Calculated properties

rVV10 predicts that ScGe₂GaSe₅ in P3m1, trigonal has an atomic volume of 23.7 Å³ per atom.
rigid-ion Morse (force field) gives polar orthorhombic zirconium oxide an atomic volume of 11.4 Å³ per atom. In the lab, it shows a volume of 11.28 Å³/atom (diffraction).